DFT results

Q: What does PET-OMat-S (machine-learned potential) give for Ag₂CuSn (100) in #31 (d_slab = 9.2 Å)?
A: The surface energy is 0.62 J m⁻².

Q: What does EAM (force field) give for Fe₂PtPd in #47?
A: The polycrystalline shear modulus in the Voigt-Reuss-Hill approximation is 57.68 GPa and the Young's modulus (Voigt–Reuss–Hill average) is 156.9 GPa.

Q: What does MACE-MPA-0 (machine-learned potential) give for the Al_Si defect (next to 4 Pd and 2 Pt) in PtPdSi₂ in #99 (1 out of 16)?
A: The substitutional energy is -0.63 eV.

Task: estimate the PBE+U result for ZnSnO₃ (001) in #12 (d_slab = 11.8 Å).
Answer: CBM depth below vacuum 6.00 eV

Task: estimate the DFT (PBEsol) result for ordered Hf₀.₂₅Ti₀.₇₅O₂ in #6.
Answer: average volume per atom 17.5 Å^3/atom

Q: What does DFT-LDA give for ordered Sn₀.₇₅Ge₀.₂₅SSe in #156?
A: The electron band mass is 0.43 m_0.

Q: What does rev-vdW-DF2 give for an isolated sheet of Mg₂H₂O₃ in #164 (N = 2 layers)?
A: The cleavage energy is 0.39 J m⁻².

Task: estimate the DFT (PBEsol) result for Ca₂Si in #225 (remark: doubtful: it includes the strain energy of another functional's geometry).
Answer: formation energy from the elements -0.45 eV/atom
Experimentally, Ca2Si (Pnma) has a formation enthalpy of -168 kJ/mol (powder, 298 K, Knudsen effusion mass spectrometry and microbalance).

Task: estimate the revPBE result for In substituting for Ge in diamond-cubic Ge in Fd-3m (1 in 32) (remark: doubtful: it includes the strain energy of another functional's geometry).
Answer: substitutional energy 0.67 eV

Q: What does GFN1-xTB (tight binding) give for an isolated sheet of NbSSe (remark: doubtful: the average over energy may be far from the value at the Fermi level itself, and can even change the other way)?
A: The electronic DOS in a window of about ±0.4 eV centered on the Fermi energy is 0.974 states/eV per atom.

Task: estimate the r2SCAN meta-GGA result for ordered Ta₀.₅Nb₀.₅N in #187.
Answer: theoretical E_g 0.00 eV

Task: estimate the DFT (PBEsol) result for orthorhombic PtGe.
Answer: calculated density 13.75 g/cm3, average distance from each atom to its closest neighbor 2.485 Å, a-axis lattice constant 5.739 Å, b-axis lattice constant 3.714 Å, cell length c 6.068 Å and average distance from Ge to its 8 nearest neighbors 2.691 Å
Experiment gives PtGe (Pnma) a = 5.75, b = 3.72, c = 6.11 Å (powder, X-ray diffraction, on the paper's own axes).